Calculated properties

With PBE+D3(BJ), we obtain for monoclinic InSe [C2/m, #12] a volume of 25.9 A^3/atom.

Calculations on Ru<sub>11</sub>Pt [Pmm2, #25] (uniaxial strain ∥ [100]: +1.5%) with r2SCAN yield a lattice constant a of 2.749 Å, a length of lattice vector b of 12.82 Å, a cell parameter along the c axis of 4.676 Å, a crystallographic density D<sub>x</sub> of 13.17 g/cm^3, an average nearest-neighbor distance of 2.626 Å and a minimum distance from Pt to its nearest neighbors of 2.683 Å.

With PBE, we obtain for Mn<sub>2</sub>P [P-62m, #189] a D(E) averaged from about 0.2 eV below to about 0.2 eV above E<sub>F</sub> of 0.882 states/eV per atom, an electron spin polarization in an energy window around E<sub>F</sub> of 50.63 % and a largest atomic spin magnetic moment of 2.697 μB. When Mn2P (P-62m) is measured, the ordered moment is 1.68 μB (hexagonal, for Mn, 4.2 K, Mn II site).

With SevenNet-0 (machine-learned potential), we obtain for Ru<sub>2</sub>PtCoAl<sub>2</sub> [P4mm, #99] a lowest optical-branch frequency at the BZ center (negative for an imaginary mode) of 66.06 1/cm.

With PBEsol, we obtain for Bi<sub>2</sub>O<sub>2</sub>Se [I4/mmm, #139] (+1.5% uniaxial deformation along [001], cell otherwise fixed) (remark: without LO-TO splitting) a top zone-centre optical mode of 437 1/cm.

With PBEsol, we obtain for BaSrFeBiO6 [F-43m] (+1.2% biaxial strain in the (001) plane) (remark: not the ground state) a largest atomic spin magnetic moment of 2.481 μB, an elastic strain energy of 3.131 meV/atom and a half-trace of the in-plane stress tensor (compression negative) of 3.275 GPa.

With GFN1-xTB (tight binding), we obtain for AlB<sub>5</sub>N<sub>6</sub> [R32, #155] (+1% (0001) biaxial strain) a volume of 10.4 A^3/atom.

With SevenNet-l3i5+D3(BJ) (machine-learned potential), we obtain for Ti<sub>2</sub>N<sub>2</sub>O [Cmc2<sub>1</sub>, #36] a volume of 16.3 A^3/atom.

With GFN1-xTB (tight binding), we obtain for Ga2AlPAs2 [P3m1] (+1.5% biaxial strain in the (11-20) plane) a volume of 23.3 A^3/atom.

Calculations on ordered W<sub>0.5</sub>Mo<sub>0.5</sub>Te<sub>2</sub> [Cm, #8] with PBE+D3(BJ) yield a minimum distance from Te to its nearest neighbors of 2.716 Å and a longest Te–neighbour distance in the first coordination sphere of 2.724 Å.

Calculations on AuYTe<sub>2</sub> [R3m, #160] with PBE (remark: doubtful) yield a D(E) averaged from about 0.2 eV below to about 0.2 eV above E<sub>F</sub> of 0.274 states/eV per atom.

Calculations on Re6SnGeC2 [P4/mmm] with MS2 (remark: doubtful: it includes the strain energy of another functional's geometry) yield a heat of formation of 0.58 eV per atom.

Calculations on wurtzite CdS [P6<sub>3</sub>mc, #186] with AM05 yield a volume of 25.1 A^3/atom. When CdS (P63mc) is measured, the volume is 25.12 Å³/atom (diffraction).

Calculations on Ni<sub>3</sub>Cu<sub>3</sub>Sn<sub>2</sub> [Pm, #6] (external pressure of 10 GPa) with PBEsol yield a longest Sn–neighbour distance in the first coordination sphere of 2.665 Å and a volumetric strain of -5.316 %.

Calculations on AlCu [P4/mmm, #123] (uniaxial strain ∥ [110]: -2.25%) with EAM (force field) (remark: doubtful: it relaxed to a cell whose proportions differ from the given one's by over 8%) yield a volume of 12.6 A^3/atom. When unstrained AlCu (C2/m) is measured, the volume is 14.03 Å³/atom (diffraction).

With PBEsol, we obtain for YScN<sub>2</sub> [P4/mmm, #123] a volume of 12.8 A^3/atom.

Calculations on TiWO<sub>5</sub> [Amm2, #38] with vdW-DF-C09 yield a heat of formation of -2.73 eV per atom.

Calculations on TiSn<sub>3</sub>S<sub>7</sub>Te [R3m, #160] (+0.75% (0001) biaxial strain) with PET-MAD-S 1.6 (machine-learned potential) yield a volume of 24.4 A^3/atom.

With PBEsol, we obtain for MgPbSSe [R3m] an orientationally averaged effective hole mass (harmonic average) of 0.281 mₑ.

Calculations on ordered Sn<sub>0.5</sub>Si<sub>2</sub>Ge<sub>1.5</sub>C [Cm, #8] (uniaxial strain ∥ [001]: +2%) with PBE yield a volume of 17.6 A^3/atom.

Calculations on ordered In<sub>0.5</sub>Ga<sub>1.5</sub>O<sub>3</sub> [Cm, #8] (-3% uniaxial deformation along [100], cell otherwise fixed) with vdW-DF2 yield an elastic strain energy of 5.927 meV/atom and a longitudinal stress in uniaxial tension (+) or compression (−) of -4.964 GPa.

Calculations on tetragonal YOCl [P4/nmm, #129] with MACE-MPA-0 (machine-learned potential) yield a volume of 16.9 A^3/atom. Experimentally, it has a volume of 16.75 Å³/atom (diffraction).

With optB88-vdW, we obtain for TlGaSTe [Fmmm] a heat of formation of -0.17 eV per atom.

With PBEsol, we obtain for Fe<sub>4</sub>CoPdNi<sub>2</sub> [Amm2, #38] a volume of 11.5 A^3/atom.